First-principles data

When h-BN [P63/mmc] (-1.5% uniaxial strain along [1-100]) is calculated with r²SCAN+rVV10 (remark: doubtful), the c-axis lattice parameter is 6.527 Å. When unstrained BN (hexagonal, P63/mmc) is measured, a = 2.5, c = 6.65 Å.
We ran HSE06 hybrid DFT on cubic Cu1 Ge1 Rh2 [Fm-3m] (remark: doubtful: it includes the strain energy of another functional's geometry) and found that its ΔEf is -0.56 eV atom⁻¹.
When InGa3NP2As [Pmm2] (-1.5% biaxial strain in the (001) plane) is calculated with r2SCAN meta-GGA, the strain-induced change in total energy is 3.971 meV per atom and the mean in-plane stress (negative in compression) is -2.217 GPa.
We ran HSEsol on orthorhombic Ca1 Ni1 S2 [Cmcm] and found that its mean atomic volume is 19.5 Å³/atom.
We ran SevenNet-0 (machine-learned potential) on rhombohedral O6 Pb1 Sn2 Sr1 [R3] (+0.8% [0001] uniaxial strain) and found that its mean atomic volume is 15.7 Å³/atom.
When Ba2Sr2InGa3Al4 [I4mm] is calculated with HSE06 hybrid DFT, the DOS near EF (about ±0.4 eV) is 0.237 states/eV per atom.
We ran r²SCAN+rVV10 on trigonal Hf2 S1 Se2 Te1 [P3m1] and found that its lowest zone-centre optic mode frequency (negative when imaginary) is 20.67 cm-1.
When trigonal In3 Pd2 Pt1 [P-3m1] is calculated with HSE06 hybrid DFT (remark: doubtful: the cells may differ in a second way, such as a distortion that only some of them made, so their differences needn't come from the stated change), the maximum zone-centre phonon frequency ω_max of the modelled cell is 154.5 cm-1.
We ran DD-r²SCANH on rhombohedral Be2 Mg3 Se5 [R3m] and found that its calculated E_gap is 4.49 eV.
We ran r2SCAN meta-GGA on tetragonal C2 Si1 Ti1 [P-4m2] (+1% [001] uniaxial strain) and found that its calculated E_gap is 0.47 eV.
When orthorhombic Ni1 O2 Zn1 [Pmmm] is calculated with r2SCAN meta-GGA, the conduction-band effective mass is 0.26 mₑ.
When rhombohedral La3 Mo1 O6 [R-3] is calculated with optB88-vdW (remark: not the ground state; doubtful: the gap is so narrow that the bands may be crossed or inverted), the calculated E_gap is 0.10 eV.
We ran PBEsol+DMFT on BaMn2Ge2 [I4/mmm] and found that its maximum dynamically screened moment of a d shell in the paramagnetic state is 2.486 μ_B and its largest equal-time local magnetic moment of any d shell is 2.962 μ_B.
We ran r2SCAN meta-GGA on tetragonal Co1 Mn1 Se4 Zn2 [P-42m] and found that its mean atomic volume is 23.2 Å³/atom.
When monoclinic Cd1 Li2 Se3 Si1 Te1 [Cm] is calculated with HSE06 hybrid DFT, the ⟨d⟩ from the Li site to its 4 NNs is 2.581 Å.
We ran PBE0-1/3 on trigonal Al2 As3 Ga1 [P3m1] ((10-10) biaxial strain, ε∥ = +2%, ε⊥ = 0) and found that its calculated minimum direct energy gap is 2.921 eV.
When cubic Mo1 Sc1 V4 [F-43m] is calculated with optB88-vdW, the lowest zone-centre optic mode frequency (negative when imaginary) is 126.5 cm-1.
We ran GW (G₀W₀@HSE06) on cubic O2 Zn1 [Pa-3] (biaxially strained by +0.5% in the (110) plane) (remark: doubtful: the k-points may have missed a band edge, or a crossing of bands) and found that its calculated E_gap is 5.60 eV. Experiment gives O2 Zn1 (Pa-3) a band gap of 4.6 eV (nanostructure, optical absorption).
When As4Se3 [R-3m] is calculated with rVV10, the ΔEf is -0.07 eV atom⁻¹.
We ran HSE06 hybrid DFT on tetragonal Hg1 Na2 S4 Si1 [I-42m] (-4.5% uniaxial deformation along [110], cell otherwise fixed) and found that its mean NN distance is 2.311 Å, its smallest first-neighbour distance of sodium is 2.678 Å and its maximum first-shell bond length around sodium is 2.679 Å.
When rhombohedral Mo1 O6 Ta1 V2 [R3] is calculated with r2SCAN meta-GGA (remark: doubtful), the harmonic mean of the directional hole effective masses is 4.300 mₑ and the maximum site-projected spin moment is 2.112 μ_B.
When Cu2ZnSnSe4 [I-42m] is calculated with GGA-PBEsol, the maximum zone-centre phonon frequency ω_max of the modelled cell is 223.3 cm-1.
When monoclinic In2 N4 Zn1 Zr1 [Pm] is calculated with GGA-PBEsol (remark: doubtful), the εs is 14.0.
When tetragonal Ir1 Lu1 Si3 [I4mm] is calculated with PET-OMat-S (machine-learned potential) (remark: without LO-TO splitting), the ω_max(Γ) is 429 cm-1.